Calculated properties

* AlW₇ [#123]: PBEsol volume 16 Å³ per atom
* ordered Cd₀.₅Hg₀.₂₅Mg₀.₂₅Te [#8]: r2SCAN volume 35 Å³ per atom
* LaNi₇O₁₂ [#204], at 9 gigapascals: r2SCAN volume 9 Å³ per atom
* LiYbRhSb [#216]: r2SCAN volume 18 Å³ per atom
* Ta8Re [I4/mmm]: PBEsol volume 17 Å³ per atom
* Ba3Al2In4 [C2/m], at 6 GPa: HISS volume 28 Å³ per atom
* Rh₂SiAs [#26]: HSE06 volume 14 Å³ per atom
* Ba2TiSnO6 [Fm-3m], -2.25% biaxial strain in the (001) plane: SevenNet-l3i5 (machine-learned potential) volume 14 Å³ per atom
* C26H8Br2F14N2O4 [P-1]: r²SCAN+rVV10 volume 11 Å³ per atom [experimental value: volume = 11.57 Å³/atom (100 K, diffraction)]
* Cu3SbSe4 [I-42m]: AM05 volume 23 Å³ per atom [experimental value: volume = 22.59 Å³/atom (diffraction)]
* A15 Cr₃Rh, (001) in-plane biaxial strain of -1%: SevenNet-l3i5 (machine-learned potential) volume 12 Å³ per atom
* Sr2NiWO6 [I4/m], -1% uniaxial strain along [001]: PBEsol volume 12 Å³ per atom [experimental value: unstrained Sr2NiWO6 (I4/m): volume = 12.22 Å³/atom (diffraction)]
* C₈H₆N₂O₂Te₄ [#2]: HSE06+D3(BJ) volume 14 Å³ per atom
* Ta₄ReWMnV [#25]: PBEsol volume 15 Å³ per atom
* Hf₂Ti₂BiSb [#107]: N12 volume 20 Å³ per atom
* LiBi₂NbO₆ [#146]: MACE-MPA-0 (machine-learned potential) volume 14 Å³ per atom
* Co2FeNiS6 [R3], +0.75% uniaxial strain along [0001]: PBEsol volume 14 Å³ per atom
* CoGe₂ (cobalt digermanide) [#136], (001) in-plane biaxial strain of +1%: AM05 volume 16 Å³ per atom
* Ga₄B₃N₇ [#146]: r2SCAN volume 9 Å³ per atom
* ordered Sr₀.₅Ca₀.₅S₂ [#125]: PBEsol volume 22 Å³ per atom
* Bi₂Te₃ (bismuth telluride) [#43]: GFN1-xTB (tight binding) (remark: doubtful: it relaxed to a cell whose proportions differ from the given one's by over 8%) volume 29 Å³ per atom [experimental value: Bi2Te3 (R-3m): volume = 33.95 Å³/atom (diffraction)]
* ordered In₀.₂Al₀.₈N [#44]: PBEsol volume 11 Å³ per atom
* VTe₃ [#63], at 0.5 gigapascals: r²SCAN+D3(BJ) volume 24 Å³ per atom
* Ru₅Al₃ [#65]: r2SCAN (remark: not the ground state) volume 14 Å³ per atom